At the MVS level, DyIrSi3 in I4mm (-2% uniaxial strain along [100]) (remark: doubtful: the cells may be in different spin or electronic states, so their differences needn't come from the stated change) shows a total magnetic moment per atom of 0.95 μB/atom.

At the HSE06 level, MnFeCoSn in Pmmm (remark: doubtful: it relaxed to a cell whose proportions differ from the given one's by over 8%) shows a total magnetic moment per atom of 2.19 μB/atom. When MnFeCoSn (alloy, F-43m) is measured, the saturation moment per atom is 1.01 μB (SQUID magnetometry).

According to mBJ, Mg3BN3 in P4/mmm (+1.2% uniaxial deformation along [001]) has a calculated lowest direct band-gap energy E_dir of 1.451 eV.

At the PBEsol level, Ca2AgIn in P4/mmm shows a basal-plane resistivity scaling figure of merit (ρ0λ) of 10.95 10⁻¹⁶ Ω m², a ρ0 × λ (∥ c) of 11.96 10⁻¹⁶ Ω m², a ν (Hill average) of 0.293, a longitudinal sound velocity vl (polycrystalline) of 3.699 km/s, a transverse elastic wave velocity in the polycrystal of 2.001 km/s and a Debye temperature from elastic wave velocities of 225.0 K.

At the r²SCAN level, Ge4Sn3C in Pm shows an E_form of 0.34 eV per atom.

According to PBEsol+D3(BJ), Cu2MgSiO4 in C2/m has an atomic volume of 9.9 Å³/atom.

At the r²SCAN level, Li2CdGeSe4 in I-42m shows a minimum optical phonon frequency ω_min at the Γ point (imaginary modes negative) of -119.0 1/cm, an average ε∞ of 6.618 and an isotropically averaged refractive index n(λ → ∞) of 2.573.

According to SevenNet-l3i5 (machine-learned potential), Ca3MgO in Pm-3m (remark: without LO-TO splitting) has a top zone-centre optical mode of 231 1/cm.

According to optB88-vdW, L12 AlCu3 in Pm-3m (remark: without LO-TO splitting) has a top zone-centre optical mode of 303 1/cm.

At the r²SCAN level, ordered Mg0.25Zn0.75F2 in Immm shows a calculated band gap of 4.90 eV.

At the rVV10 level, GeBiSe3 in P-31m shows an elastic stiffness constant C44 of 9.22 GPa, a highest zone-center phonon frequency of the computed cell of 295.9 1/cm and a ν (Hill average) of 0.298.

According to PBEsol, Si3GeN4O2 in P1 has an average ε∞ of 3.773 and an isotropically averaged refractive index n(λ → ∞) of 1.942.

At the LDA level, NbMn4Cd in F-43m (remark: doubtful) shows an E_form of 0.04 eV per atom.

According to r2SCAN+SOC, CsSnFBr2 in P21/m has an atomic volume of 31.9 Å³/atom.

At the MACE-MPA-0 (machine-learned potential) level, InNiSb in F-43m shows a minimum optical phonon frequency ω_min at the Γ point (imaginary modes negative) of 127.8 1/cm.

According to HSE06+D3(BJ), Al2C in P63/mmc has an atomic volume of 12.6 Å³/atom.

At the HISS level, InSH in P-6m2 (lattice parameters set to LaSH values) shows a calculated band gap of 0.00 eV.

At the HSE06 level, BaNiCuSi in P-6m2 (remark: doubtful: it includes the strain energy of another functional's geometry) shows an E_form of -0.34 eV per atom.

At the LDA level, ScNi2Si2 in Fmmm shows an atomic volume of 13.2 Å³/atom.

According to PBEsol, BaZrAsPO8 in Cm has a minimum optical phonon frequency ω_min at the Γ point (imaginary modes negative) of -26.02 1/cm, an average ε∞ of 3.234 and an isotropically averaged refractive index n(λ → ∞) of 1.798.

According to PET-MAD-S 1.6 (machine-learned potential), IrPd7 in Fm-3m has a K0 of 209 GPa.

According to PET-OMAD-S (machine-learned potential), CuAgZn2 in Fm-3m has a K0 of 116 GPa.

According to EAM (force field), AuAgCu2 in I4/mmm has a K0 of 126 GPa.

At the WC level, BaTiN2 in P4/nmm shows a K0 of 116 GPa.